Calculated properties

ordered Zn0.5Cd0.5Se0.5Te0.5 (P3m1) (+1% biaxial strain in the (11-20) plane) was studied in DFT-PBEsol, where its volume equals 28.4 Å³/atom. Within optB88-vdW, GeSi5 (P3m1) (+2.25% biaxial strain in the (0001) plane) is found to have a volume of 21.7 Å³/atom. Within MACE-MPA-0 (machine-learned potential), Cs3NiF5 (P4/mbm) is found to have a volume of 24.2 Å³/atom. Within DFT-r2SCAN, CuInSiO4 (I212121) (at 3 GPa) is found to have a volume of 11.5 Å³/atom. Within DFT-r2SCAN, half-Heusler YPdBi is found to have a volume of 25.0 Å³/atom. Within PET-OMAD-S+D3(BJ) (machine-learned potential), YGaAl2N4 (P-42m) is found to have a volume of 12.2 Å³/atom. Ti7NbC4 (R3m) (-1.2% biaxial strain in the (10-10) plane) was studied in PET-MAD-S 1.6 (machine-learned potential), where its volume equals 13.2 Å³/atom. Within DFT-r2SCAN, Cu2HgTiTe4 (I-42m) is found to have a volume of 29.0 Å³/atom. CdSn4S5 (I4/mmm) (+0.75% biaxial strain in the (001) plane) was studied in MACE-MPA-0 (machine-learned potential), where its volume equals 26.1 Å³/atom. Experimentally, ZnO (P63mc) at ambient pressure has a volume of 11.90 Å³/atom (293 K, diffraction). Within DFT-PBE, wurtzite ZnO (P63mc) (at 5 GPa) is found to have a volume of 12.0 Å³/atom. Within DFT (LDA), MoCrO5S (Pm) (-0.5% biaxial strain in the (001) plane) (remark: doubtful: it relaxed to a cell whose proportions differ from the given one's by over 8%) is found to have a volume of 15.3 Å³/atom. Ga4Al2N3P3 (P3m1) (+2% biaxial strain in the (0001) plane) was studied in DFT-PBEsol, where its volume equals 15.6 Å³/atom. GaFeO3 (R32) (+1.2% biaxial strain in the (11-20) plane) was studied in DFT-PBE (remark: not the ground state), where its volume equals 10.5 Å³/atom. Within DFT-PBEsol, Sc3GaO6 (R3) is found to have a volume of 11.1 Å³/atom. When SiO2 (P42/mnm) at ambient pressure is measured, the volume is 7.77 Å³/atom (diffraction). stishovite (SiO2) (at 5 GPa) was studied in revPBE+D3(BJ), where its volume equals 7.7 Å³/atom. Within DFT (LDA), ordered Cd0.75Zn0.25Se (Pm) is found to have a volume of 26.1 Å³/atom. Within DFT-PBE, KCaF3 (Pm-3m) is found to have a volume of 18.0 Å³/atom. Ru7Co (P4/mmm) was studied in SevenNet-l3i5 (machine-learned potential), where its volume equals 13.6 Å³/atom. As measured, Ag (Fm-3m) has a volume of 17.05 Å³/atom (293 K, diffraction). Ag (Fm-3m) was studied in DFT (LDA), where its volume equals 16.3 Å³/atom. LaMn4C4 (P42/n) was studied in DFT-PBE, where its volume equals 10.2 Å³/atom. ordered LiTa0.5Nb0.5O3 (R3) (-1.2% biaxial strain in the (0001) plane) was studied in DFT-PBE, where its volume equals 11.3 Å³/atom. Within DFT-PBEsol, CuPt-ordered Ga2AsSb (R3m) (at 1.5 GPa) is found to have a volume of 25.0 Å³/atom. Within PET-MAD-S 1.6 (machine-learned potential), Li2Ca2SbAs (Pmm2) (-1.2% uniaxial strain along [100]) is found to have a volume of 23.2 Å³/atom. Au9HgSn2 (C2) was studied in DFT-PBE, where its volume equals 19.3 Å³/atom. Ta3Ir2Co6Al (Cm) (at 6 GPa) was studied in vdW-DF-C09, where its volume equals 12.8 Å³/atom. CsBaBr3 (Pnma) was studied in DFT (LDA), where its volume equals 40.6 Å³/atom. Within DFT-PBEsol, PbSnSeTe (P4/mmm) (-2% uniaxial strain along [110]) is found to have a volume of 29.5 Å³/atom. K2InBiI6 (Fm-3m) (at 3 GPa) was studied in DFT-PBEsol, where its volume equals 40.8 Å³/atom. In the lab, WO3 (P21/c) shows a volume of 13.22 Å³/atom (diffraction). Within MACE-MPA-0 (machine-learned potential), WO3 (Pm-3m) is found to have a volume of 14.4 Å³/atom. Zr3Ni5Si8 (Pmm2) (at 2 GPa) was studied in MACE-MPA-0 (machine-learned potential), where its volume equals 13.7 Å³/atom. Within r2SCAN+D3(BJ), Hf2CTe2 (I4/mmm) is found to have a volume of 25.8 Å³/atom. ordered Cd0.875Mg0.125Se (P3m1) was studied in DFT-PBEsol, where its volume equals 28.0 Å³/atom.